Simulation summary

HSE12s predicts that HgCd<sub>2</sub>Te<sub>3</sub> in Pmn2<sub>1</sub> has a computed E<sub>g</sub> (direct) of 0.950 eV.
SCAN0 gives ordered CdSe<sub>0.5</sub>Te<sub>0.5</sub> in Pmc2<sub>1</sub> a computed E<sub>g</sub> (direct) of 2.362 eV.
HSE predicts that NaAg<sub>2</sub>InCl<sub>6</sub> in R3 (under biaxial strain of -4.5% in the (0001) plane) has a computed E<sub>g</sub> (direct) of 3.174 eV.
DD-r2SCANH gives MgZnSe2 in P-4m2 (+0.75% shear strain between [100] and [001]) a computed E<sub>g</sub> (direct) of 3.407 eV.
r²SCAN predicts that Sr<sub>2</sub>ScAuO<sub>6</sub> in Fm-3m (in the Ba<sub>2</sub>ScAuO<sub>6</sub> lattice) has a computed E<sub>g</sub> (direct) of 1.778 eV.
r2SCAN+SOC predicts that CsNa2Au3Br6 in C2/m has a computed E<sub>g</sub> (direct) of 3.119 eV.
B3LYP gives CsTaO<sub>3</sub> in Cmmm a computed E<sub>g</sub> (direct) of 4.052 eV.
HSE gives BaPbLu<sub>4</sub>O<sub>8</sub> in Amm2 (under biaxial strain of -1.5% in the (001) plane) a computed E<sub>g</sub> (direct) of 4.235 eV.
DD-RSH-CAM predicts that NaInH4 in Cmcm has a computed E<sub>g</sub> (direct) of 7.199 eV.
TASK predicts that ordered Cd<sub>0.5</sub>Hg<sub>0.5</sub>S in R3m (pressure: 6 GPa) has a computed E<sub>g</sub> (direct) of 1.232 eV.
BLYP predicts that B5N2P2As in I-4m2 (at 2.5 GPa) has a computed E<sub>g</sub> (direct) of 0.639 eV.
rVV10 gives CsYSnCl6 in P312 a computed E<sub>g</sub> (direct) of 3.904 eV.
HSE predicts that ordered Rb<sub>0.5</sub>K<sub>0.5</sub>SbS<sub>2</sub> in C2 has a computed E<sub>g</sub> (direct) of 2.514 eV.
HSE06+D3 predicts that Mg<sub>2</sub>Al<sub>2</sub>Te<sub>4</sub>Se in P-3m1 (uniaxial ε_[1-100] = +1%, ε<sub>⊥</sub> = 0) has a computed E<sub>g</sub> (direct) of 1.671 eV.
DD-r2SCANH gives KNbO3 in Amm2 (-1.6% biaxial strain in the (010) plane) a computed E<sub>g</sub> (direct) of 5.129 eV.
In experiments on unstrained Cu2SiS3 (Cc), the band gap is 2.56 eV (powder). GGA-PBEsol predicts that Cu<sub>2</sub>SiS<sub>3</sub> in Cmc2<sub>1</sub> (+2.25% biaxial strain in (010), no Poisson relaxation) has a computed E<sub>g</sub> (direct) of 1.196 eV.